First-principles data

Task: estimate the DFT-PBEsol result for manganese dicyanamide (MnC₄N₆) [P4₂/mnm, No. 136] (remark: not the ground state).
Answer: lowest optical phonon at the zone centre (negative if imaginary) 33.53 cm⁻¹

Task: estimate the PBEsol+D3 result for lead sulfide (PbS) [Pm-3m, No. 221].
Answer: density of states within about 0.2 eV of the Fermi level 0.365 states/eV per atom and mean Fermi velocity 5.452 10⁵ m/s

Task: estimate the SevenNet-0 (machine-learned potential) result for ordered ZnS₀.₂Te₀.₈ [I-4, No. 82].
Answer: volume 28 Å³/atom

Q: What does DFT-r2SCAN give for SrPdAs [P-6m2]?
A: The density is 6.263 g/cm³, the mean distance to the nearest neighbour is 2.764 Å, the lattice constant a is 4.290 Å, the lattice constant c is 4.474 Å and the mean distance from the Sr site to its 12 nearest neighbours is 3.338 Å.

Task: estimate the optB88-vdW result for BiAgRbCs [Ama2, No. 40].
Answer: mean electron mass 0.17 m_e

Q: What does HSE06+BSE give for BaLaZnNbO6 [P1] (-3% uniaxial strain along [001]) (remark: doubtful)?
A: The binding energy of the lowest direct exciton is 0.515 eV, the energy of the lowest bright exciton is 4.345 eV and the refractive index at 589 nm with excitons is 2.272.

Q: What does rSCAN give for yavapaiite-type ZrBaP₂O₈?
A: The mean electron mass is 1.55 m_e.

Task: estimate the DFT-PBEsol result for dibarium ferrite (Ba₂Fe₂O₅) [P4/mmm, No. 123] (parallel (FM) spin order).
Answer: lattice constant a 3.868 Å, lattice constant c 8.007 Å, density 6.465 g/cm³ and mean distance to the nearest neighbour 2.105 Å

Task: estimate the DFT-HSE06 result for Ga5AlN3As3 [P3m1] (-2.4% biaxial strain in the (0001) plane).
Answer: density of states within about 0.4 eV of the Fermi level 0.077 states/eV per atom

Q: What does DFT-HSE06 give for Co₂Pd₃ [Cmmm, No. 65]?
A: The density of states within about 0.2 eV of the Fermi level is 0.318 states/eV per atom, the spin polarisation near the Fermi level is -27.31 % and the largest spin moment on one atom is 2.495 μB.

Q: What does B3PW91 give for ordered Cs₀.₅Rb₀.₅Br₀.₅I₀.₅ [P4/mmm, No. 123] (uniaxial [100] strain of -2%)?
A: The calculated band gap is 5.4 eV.

Task: estimate the DFT-HSE06 result for ordered AlP₀.₅As₀.₅ [P-4m2, No. 115].
Answer: energy relative to the I-42d order 3.769 meV/atom

Q: What does DFT-r2SCAN give for FeNb₅ [P4/mmm, No. 123]?
A: The volume is 17 Å³/atom.

Q: What does PET-MAD-S 1.6 (machine-learned potential) give for Sn₃TiS₇Se [R3m, No. 160] (uniaxial [0001] strain of +2%)?
A: The volume is 24 Å³/atom.

Q: What does DFT-PBEsol give for CeYAu4In2 [P4/mmm] (remark: doubtful)?
A: The net moment is 0.1 μB/atom.

Task: estimate the DD-r2SCANH result for SbAlBr₆ [C2/m, No. 12].
Answer: calculated band gap 4.9 eV

Q: What does DFT-HSE06 give for La2AlTe [R-3m] (remark: without LO-TO splitting)?
A: The top optical phonon is 254 cm-1.

Task: estimate the r2SCAN+D3(BJ)-ATM result for Ti₉O₁₇ [P-1, No. 2] ((010) biaxial strain, ε = -2%).
Answer: volume 10 Å³/atom
Experiment gives unstrained Ti9O17 (P-1) a volume of 10.45 Å³/atom (diffraction).

Task: estimate the GLLB-SC result for Sc₂S₂Te [Immm, No. 71] (under biaxial strain of +3% in the (001) plane, other dimensions fixed).
Answer: calculated smallest direct gap 2.590 eV

Task: estimate the DFT-HSE06 result for ordered LaZnAl₀.₇₅In₀.₂₅ [Pm, No. 6] (uniaxial [100] strain of -2.25%).
Answer: volume 24 Å³/atom

Task: estimate the MACE-MPA-0 (machine-learned potential) result for Al₃CuCo₃W [P4mm, No. 99] (remark: without LO-TO splitting).
Answer: top optical phonon 355 cm-1

Q: What does PET-MAD-S 1.6 (machine-learned potential) give for CsNa2VO4 [I-42m] (remark: without LO-TO splitting)?
A: The top optical phonon is 817 cm-1.

Q: What does PET-MAD-S 1.6 (machine-learned potential) give for ordered In₀.₈Al₀.₂Sb [R-3m, No. 166]?
A: The shear modulus (Hill average) is 25.58 GPa, the Young's modulus (Hill average) is 66.08 GPa, the elastic constant C11 is 85.82 GPa, the elastic constant C12 is 31.81 GPa, the elastic constant C13 is 41.64 GPa and the elastic constant C33 is 73.99 GPa.

Q: What does PET-MAD-S 1.6 (machine-learned potential) give for GaMo₄GeC₂ [P-6m2, No. 187]?
A: The volume is 13 Å³/atom.

Task: estimate the r2SCAN+D3(BJ) result for W₃VSe₇Te [P3m1, No. 156].
Answer: energy of formation -0.6 eV/atom

Q: What does SevenNet-0 (machine-learned potential) give for ordered AgAl₀.₅Ga₀.₅O₂ [P2/m, No. 10]?
A: The volume is 12 Å³/atom.

Q: What does DFT-r2SCAN give for MgFe₂MnN [P4/mmm, No. 123] ((001) biaxial strain, ε = +2%) (remark: doubtful: it relaxed to a cell whose proportions differ from the given one's by over 8%)?
A: The volume is 12 Å³/atom.

Task: estimate the PBEsol+D3(BJ) result for GaIn₅Sb₅As [P3m1, No. 156] ((0001) biaxial strain, ε = +1.5%).
Answer: calculated band gap 0.0 eV

Task: estimate the DFT-HSE06 result for Cs3MoO3H3 [R3] (+1% uniaxial strain along [1-100]).
Answer: calculated smallest direct gap 4.151 eV, energy relative to the unstrained cell 0.126 meV/atom and uniaxial stress, positive in tension 0.276 GPa

Task: estimate the r2SCAN+D3(BJ) result for CoAuCl₃ [Cmc2₁, No. 36] (remark: doubtful).
Answer: hole mass (harmonic mean over directions) 3.376 m_e

Q: What does DFT-PBEsol give for HfO [P-62m]?
A: The elastic constant C33 is 394.8 GPa, the elastic constant C44 is 147.1 GPa, the Poisson's ratio (Hill average) is 0.251, the longitudinal speed of sound in a polycrystal is 5.550 km/s, the transverse speed of sound in a polycrystal is 3.200 km/s and the elastic Debye temperature is 458.8 K.

Task: estimate the DFT (LDA) result for GaS₂ [P-1, No. 2] (remark: doubtful: it includes the strain energy of another functional's geometry).
Answer: energy of formation -0.5 eV/atom